Simulation summary

MACE-MPA-0 (machine-learned potential) predicts that ordered InP0.5Sb0.5 (space group R3m) (at 3 GPa) has a volume of 29.5 Å³/atom.
r2SCAN gives Ga7AlN5As3 (space group P3m1) a volume of 15.0 Å³/atom.
PBEsol predicts that SrMn2F6 (space group P-31m) has a volume of 15.0 Å³/atom.
r2SCAN gives TiAs (space group P63/mmc) ([11-20] axis strained uniaxially by +1.5%) a volume of 17.4 Å³/atom.
As measured, MgSO4 (Pnma) has a volume of 11.39 Å³/atom (300 K, diffraction). MS0 gives MgSO4 (space group I-4) a volume of 17.3 Å³/atom.
PBEsol predicts that ordered Sn0.4Si0.1Ge0.5 (space group Cm) has a volume of 26.9 Å³/atom.
Experimentally, TaO (Fm-3m) at ambient pressure has a volume of 10.81 Å³/atom (diffraction). LDA predicts that TaO (space group R-3m) (at 16 GPa) has a volume of 10.0 Å³/atom.
OFR2 gives IrRhCdPb (space group F-43m) a volume of 17.2 Å³/atom.
PET-OMat-S (machine-learned potential) gives Cd2HgS3 (space group P63mc) a volume of 26.5 Å³/atom.
HSE06 predicts that MgGaBi (space group F-43m) has a volume of 26.8 Å³/atom.
r2SCAN gives ScInAl2N4 (space group I-4) a volume of 12.5 Å³/atom.
r2SCAN predicts that Na2BeGeSe3S (space group P1) (-1.5% biaxial strain in the (001) plane) has a volume of 22.8 Å³/atom.
GFN1-xTB (tight binding) gives GeSi3C4 (space group P-4m2) a volume of 11.5 Å³/atom.
rVV10 gives PbBrI (space group R-3m) ((0001) plane strained biaxially by +2%) a volume of 39.6 Å³/atom.
LDA predicts that GePb2 (space group P3m1) has a volume of 34.2 Å³/atom.
r2SCAN predicts that ordered TaV2As0.5P2.5 (space group Cm) has a volume of 14.4 Å³/atom.
When unstrained NbPt2 (Immm) is measured, the volume is 15.60 Å³/atom (diffraction). HISS predicts that NbPt2 (space group Immm) (+3% uniaxial strain along [010]) has a volume of 15.6 Å³/atom.
rMS-RPBEl gives CsKSe (space group R-3m) a volume of 48.1 Å³/atom.
HSE12 gives Ge7C (space group Amm2) ((001) plane strained biaxially by +0.8%) a volume of 20.0 Å³/atom.
r2SCAN-L predicts that TaAuAl (space group P63/mmc) has a volume of 16.7 Å³/atom.
LDA gives ordered NaIn0.5Ga0.5Se2 (space group I-4) (at 1.5 GPa) (remark: doubtful: it relaxed to a cell whose proportions differ from the given one's by over 8%) a volume of 25.4 Å³/atom.
HSE12s gives Li4ZrS4 (space group I-42m) a volume of 22.0 Å³/atom.
r2SCAN gives Sc2SSe2 (space group Immm) ((001) plane strained biaxially by +1.5%) a volume of 23.8 Å³/atom.
HISS predicts that ordered Cd0.25Hg0.75Se (space group R3m) (at 0.5 GPa) has a volume of 28.5 Å³/atom.
PBEsol gives GaPSSe3 (space group P1) a volume of 24.6 Å³/atom.
PBEsol predicts that Ir2MgAl (space group P4/mmm) has a volume of 13.9 Å³/atom.
PET-OMAD-S+D3(BJ) (machine-learned potential) gives CsAgCaH4 (space group I4mm) (remark: doubtful: it relaxed to a cell whose proportions differ from the given one's by over 8%) a volume of 16.5 Å³/atom.
PBEsol gives LaCo3Al2 (space group P6/mmm) a volume of 15.0 Å³/atom.
WC predicts that ordered Ta0.5Nb0.5CoSi (space group P-4m2) ((001) plane strained biaxially by -0.75%) has a volume of 14.4 Å³/atom.
HSE06+D3(BJ) predicts that SrCdAsI (space group R-3m) ((0001) plane strained biaxially by -1%) has a volume of 30.3 Å³/atom.
r2SCAN gives Mn4Fe3Ni (space group P4/mmm) (remark: doubtful: the cells may be in different spin or electronic states, so their differences needn't come from the stated change) a volume of 12.3 Å³/atom.
BEEF-vdW predicts that Ir5ZnAl4 (space group P4/mmm) has a volume of 13.8 Å³/atom.